Computed values

| Formula | Space group | System | Functional | Result | lab value |
|---|---|---|---|---|---|
| CoPdSi2 | #4 | - | DFT-LDA | volume 12 Å³ per atom | - |
| EuTe | #225 | - | WC | calculated band gap 0.0 eV | band gap = 2.0 eV |
| Hg2Zn4Se3Te3 | #156 | - | hybrid DFT (HSE06) | calculated smallest direct gap 0.280 eV | - |
| LaEuAl8 | #65 | - | DFT (PBE) | formation energy -0.3 eV per atom | - |
| GeSe | - | free-standing 2D crystal | HSE06@PBE | calculated band gap 1.2 eV | - |
| Ba2Zr2Pt3O8 | I4/mmm | on the lattice of Ba2Zr2Ni3O8 | DFT-LDA | density of states within about 0.4 eV of the Fermi level 0.426 states/eV per atom | - |
| BaSrZr2O6 | #123 | (110) in-plane biaxial strain of -2.4%, no out-of-plane cell relaxation | DFT (PBEsol) | electron effective mass 0.47 electron masses | - |
| Li2AgIn | #216 | - | MACE-MPA-0 (machine-learned potential) | volume 18 Å³ per atom | volume = 17.74 Å³/atom (diffraction) |
| Sb2SeTe2 | - | free-standing 2D crystal, uniaxially strained by -1% along a shortest lattice vector | HSE06@PBE | calculated smallest direct gap 1.181 eV | - |
| TiAl | P4/nmm | -1.5% uniaxial strain along [100], other dimensions held | DFT-LDA | calculated band gap 0.0 eV | unstrained TiAl (P4/mmm): band gap = 0 eV (metallic, no gap) |
| Ta2NbP3 | #189 | - | DFT (PBEsol) | volume 17 Å³ per atom | - |
| anatase-type ZrO2 | I41/amd | +2% biaxial strain in the (001) plane, other dimensions held | B3LYP | calculated smallest direct gap 5.898 eV | unstrained ZrO2 (monoclinic, P21/c): smallest direct gap = 5.3 eV (electron energy loss spectroscopy) |